Simulation summary

(112)-oriented IrSi<sub>3</sub>Th surface [I4mm] by r2SCAN+rVV10 => surface energy σ 1.64 J m⁻²
Ga<sub>3</sub>Ti<sub>3</sub>V<sub>2</sub> [P6<sub>3</sub>/mcm] by r2SCAN meta-GGA => largest local moment 1.29 Bohr magnetons, μ_0M_s 0.00 T, modulus of the electron spin polarization P(E<sub>F</sub>) 0.0 %, energy gain of the FM state over the most stable alternative spin configuration -50 meV per magnetic atom
(201)-oriented Si<sub>2</sub>Th<sub>3</sub> surface [P4/mbm] by r2SCAN meta-GGA => surface energy σ 1.31 J m⁻²
(101)-oriented MgPtSi surface [Pnma] by RPBE => DFT-RPBE adsorption energy E<sub>ads</sub> of H -0.03 eV, E<sub>ads</sub> of CH<sub>3</sub> (RPBE) 0.56 eV, difference in adsorption energy (H minus CH<sub>3</sub>) calculated with the RPBE functional -0.59 eV
Hf<sub>2</sub>S<sub>6</sub>TlZr [P-62m] by r2SCAN, with faces that a learned potential relaxed and DFT didn't => formation energy of a 5 nm nanoparticle from MLIP-relaxed slabs (no DFT relaxation) -1.535 eV atom⁻¹
CsScTe<sub>2</sub> [R-3m] by r2SCAN+rVV10 => D<sub>calc</sub> 5.07 g/cc, energy relative to the most stable decomposition products -34 meV/atom, cohesive energy of the solid 3.98 eV atom⁻¹
PrAg2Ge2 [I4/mmm] by r2SCAN meta-GGA => average volume per atom 20.5 Å³/atom
TaGa4 [Im-3m], (110) surface by r2SCAN meta-GGA => work function φ 4.08 eV
Cu2Zn2S3 [P3m1] by r2SCAN meta-GGA => D<sub>calc</sub> 4.69 g/cc, cohesive energy of the solid 3.40 eV atom⁻¹
3 × 10²⁰ cm⁻³ doped NiSi<sub>2</sub>–Si junction (type B, Pt first, Al fraction of 1/3 in plane 2) by GGA-PBE => work of separation 1.92 J m⁻²
H–Si–O–Si(CH2)(O)–F dimers at +2% strain by GGA-PBE => ΔE(strain + steric) 1.15 eV per dimer, ionization energy (IE) 5.26 eV
CaPb2I6 [I-4m2], (001) surface by rev-vdW-DF2 => ionization energy 5.71 eV
CdO<sub>4</sub>Te [P2/c] by HSE06 hybrid DFT => calculated E<sub>g</sub> 2.34 eV
Rb3BiZrO6 [C2] by r2SCAN+rVV10 => average volume per atom 18.4 Å³/atom
AcIO [P4/nmm] by HSE06 hybrid DFT => calculated E<sub>g</sub> (direct) 4.81 eV
AuPt<sub>4</sub>U [F-43m] by r2SCAN meta-GGA => E<sub>form</sub> -0.68 eV atom⁻¹
Ba<sub>3</sub>Er<sub>2</sub>O<sub>5</sub>Te [P4/mmm] by r2SCAN meta-GGA => average volume per atom 20.7 Å³/atom
CaEu2Pt2 [P-3m1] by GGA-PBE => largest local moment 6.71 Bohr magnetons, μ_0M_s 1.09 T, modulus of the electron spin polarization P(E<sub>F</sub>) 81 %, energy gain of the FM state over the most stable alternative spin configuration 6 meV per magnetic atom
Al<sub>2</sub>LaPt<sub>2</sub> [P4/nmm] by r2SCAN meta-GGA => E<sub>form</sub> -1.19 eV atom⁻¹
OSe<sub>3</sub>W [C2/c] by r2SCAN+rVV10 => average volume per atom 25.1 Å³/atom
sulvanite Cu<sub>3</sub>NbSe<sub>4</sub> [P-43m] by r2SCAN meta-GGA => total magnetic moment per atom 0.00 μB/atom
SiTeTh [Pmma], spin-unpolarized by r2SCAN meta-GGA => average volume per atom 27.4 Å³/atom
dimer-reconstructed H<sub>3</sub>C–Si(O)–S–Si–OH surface (strain: +1.5%) by GGA-PBE => ΔE(strain + steric) 0.95 eV per dimer, ionization energy (IE) 4.22 eV
(11-21)-oriented GeRuSc surface [P-62m] by RPBE => RPBE E<sub>ads</sub>(N<sub>2</sub>, molecular) -0.35 eV
O<sub>4</sub>PTl<sub>3</sub> [P6<sub>3</sub>] by r2SCAN meta-GGA => E<sub>form</sub> -1.68 eV atom⁻¹
BaPtRaTe [F-43m] by r2SCAN meta-GGA => calculated E<sub>g</sub> 1.42 eV
TiN on 2.1 nm HfO2 and 0.5 nm SiO2, cap plane with 1 Y, oxygen plane with 3 N, contact plane with 4 Hf by VASP (PBE) => threshold voltage -0.0778 V, log₁₀ of the gate current density J<sub>g</sub> -2.40 A/cm², channel charge density 14.2 10¹²/cm², EWF 4.12 eV
cubic FOY [F-43m] by an estimate of Ce³⁺'s light (PBEsol ΔSCF and a learned potential's force constants, scaled to measurement) => estimated E<sub>em</sub> (Ce³⁺, 5d→4f) 3.49 eV
(211)-oriented MoPa<sub>2</sub> surface [I4/mcm] by r2SCAN+rVV10 (remark: perhaps lowered by a distortion) => surface energy σ 1.71 J m⁻²
r-BS [R-3m] by r2SCAN+rVV10 => average volume per atom 13.7 Å³/atom
RbPtGe2Sb [I4mm] by r2SCAN+rVV10 => average volume per atom 23.3 Å³/atom
MoNa<sub>2</sub>O<sub>4</sub> [C2/m] by GGA-PBEsol => D<sub>calc</sub> 3.39 g/cc; vs expt.: MoNa2O4 (cubic, H1_1 type, Fd-3m): density 3.6 g/cm³